DFT results

rock-salt ZrN (Fm-3m), neutral Zr vacancy, 32-atom cell / r2SCAN / density of states within about 0.4 eV of the Fermi energy: 0.311 states/eV per atom
Cs3As5O9 (P31m), neutral oxygen vacancy (2-fold site), pure-element reservoirs, 34-atom supercell / vdW-DF-C09 (remark: doubtful: it includes the strain energy of another functional's geometry) / formation enthalpy: 3.33 eV
Pb5S4Se(100) (C2/m), 12.3 Å thick layer / HSE06@PBE (remark: doubtful: the step to a band edge, which was taken from another method's bands, may not hold here) / ionization energy: 5.23 eV
In4AlP3As2(11-20) (R3m), 4.2 Å thick layer / PET-OMat-S (machine-learned potential) / E_surf: 0.43 J m-2
YSc2AlN4(010) (Cm), 7.9 Å thick layer / PBEsol / calculated Eg (direct): 0.536 eV
TiNbB2 (Amm2), neutral B vacancy (site 2 of 2), 28-atom cell, from the pure elements / r2SCAN / formation enthalpy: 3.49 eV
Nb2WMoS8 (Pmm2), iron atom occupying a molybdenum lattice site, 1 out of 4 / SevenNet-0 (machine-learned potential) (remark: doubtful: it includes the strain energy of another functional's geometry) / ΔE_sub: 2.28 eV
beta-silicon nitride, carbon atom occupying a nitrogen lattice site (site 2 of 2), 12.5% C substitution / PBE (remark: doubtful) / net magnetic moment of the simulation cell (spin only): 0.111 μ_B / largest atomic spin magnetic moment: 0.044 μ_B
B3 magnesium sulfide / MACE-MPA-0 (machine-learned potential) / V/N: 23.2 Å³ per atom [measured: MgS (Fm-3m): volume = 17.61 Å³/atom (diffraction)]
Mg5ZnO6(010) (Cmmm), 12.7 Å thick layer / HSE06 / ionization energy: 5.47 eV
Ga2S2Te (I41md), neutral copper in an interstitial position, pure-element reservoirs, 30-atom supercell / PBEsol / formation enthalpy: 1.29 eV
YB2C2 (P4/mbm) / PBE / density of states within about 0.4 eV of the Fermi energy: 0.165 states/eV per atom
hafnium oxide (HfO2) (P42/nmc), (100)-oriented surface, 7.2 Å thick layer / rev-vdW-DF2 / ionization energy: 6.12 eV
CdI2-type hafnium disulfide, ultrathin sheet, 5-layer stack / LDA / conduction band minimum below the vacuum level: 5.55 eV
NaLaCd4P4(100) (P2/m), 14.0 Å thick layer / HSE06@PBE / ionization energy: 4.58 eV
Al2Cu, slab cut parallel to the (101) plane, ~10 Å thick, outermost Cu replaced by Pt / PW91 / workfunction: 4.64 eV